Simulation summary

compound & symmetry & system & measured & method & result \\
\hline
tetragonal ordered AuBr₀.₅I₀.₅ & #113 & -1% uniaxial strain along [110] & - & r2SCAN+D3(BJ) & length of lattice vector a 4.229 Å; c 13.31 Å; density ρ 8.381 g/cm^3; average nearest-neighbor distance 2.521 Å; minimum distance from I to its nearest neighbors 2.614 Å; longest I–X distance (X = first-shell neighbor) 2.615 Å \\
monoclinic MoTlOCl₄ & #5 & -0.75% biaxial strain in the (100) plane & - & r2SCAN+rVV10 & length of lattice vector a 11.87 Å; lattice constant b 4.012 Å; c 7.278 Å; density ρ 4.649 g/cm^3; average nearest-neighbor distance 2.286 Å; minimum distance from O to its nearest neighbors 1.691 Å \\
akimotoite (MgSiO₃) & - & +0.75% uniaxial strain along [1-100] & MgSiO3 (akimotoite (ilmenite type), R-3): a = 4.735, c = 13.576 Å (298 K, after decompression from high-pressure run); unstrained MgSiO3 (ilmenite, R-3): density 3.807 g/cm³ (298 K) & r2SCAN & length of lattice vector a 4.754 Å; c 13.55 Å; density ρ 3.790 g/cm^3; average nearest-neighbor distance 1.811 Å; minimum distance from Mg to its nearest neighbors 1.992 Å; longest Mg–X distance (X = first-shell neighbor) 2.183 Å \\
tetragonal ordered Mg₀.₅Hg₀.₅GeAs₂ & #82 & - & - & r2SCAN & length of lattice vector a 5.963 Å; c 11.24 Å; density ρ 5.568 g/cm^3; average nearest-neighbor distance 2.490 Å; minimum distance from As to its nearest neighbors 2.443 Å; longest As–X distance (X = first-shell neighbor) 2.654 Å \\
rhombohedral Bi₂S₃ & #167 & - & Bi2S3 (orthorhombic, Pnma): density 6.81 g/cm³ & r2SCAN & length of lattice vector a 7.172 Å; c 18.74 Å; density ρ 6.137 g/cm^3; average nearest-neighbor distance 2.800 Å \\
monoclinic ordered Sn₀.₂₅Ge₀.₇₅Se₀.₇₅Te₀.₂₅ & #6 & - & - & r2SCAN+rVV10 & length of lattice vector a 4.726 Å; lattice constant b 3.948 Å; c 11.13 Å; density ρ 5.608 g/cm^3; average nearest-neighbor distance 2.618 Å; conventional unit cell angle β 90.52 degrees \\
L12 MnPt₃ & #221 & - & a = 3.9 Å (diffraction) & PBEsol & length of lattice vector a 3.873 Å; density ρ 18.30 g/cm^3; average nearest-neighbor distance 2.739 Å; average distance d_avg from Mn to the 12 nearest atoms 2.739 Å \\
anti-Ruddlesden-Popper Ca₄P₂O & - & - & a = 4.497 Å & r2SCAN & length of lattice vector a 4.498 Å; c 15.05 Å; density ρ 2.598 g/cm^3; average nearest-neighbor distance 2.529 Å \\